First-principles data

compound  symmetry  case  functional  calculated smallest direct gap [eV]  experiment
In$_2$CdSiN$_4$  I-42m, #121  at p = 15 GPa  hybrid DFT (HSE06)  2.396  -
Li$_3$Sb  Fm-3m, #225  shear strain of +1.2% between the [110] and [001] directions  RS-DDH  3.040  Li3Sb (Fm-3m): smallest direct gap 3.1 eV (film, optical)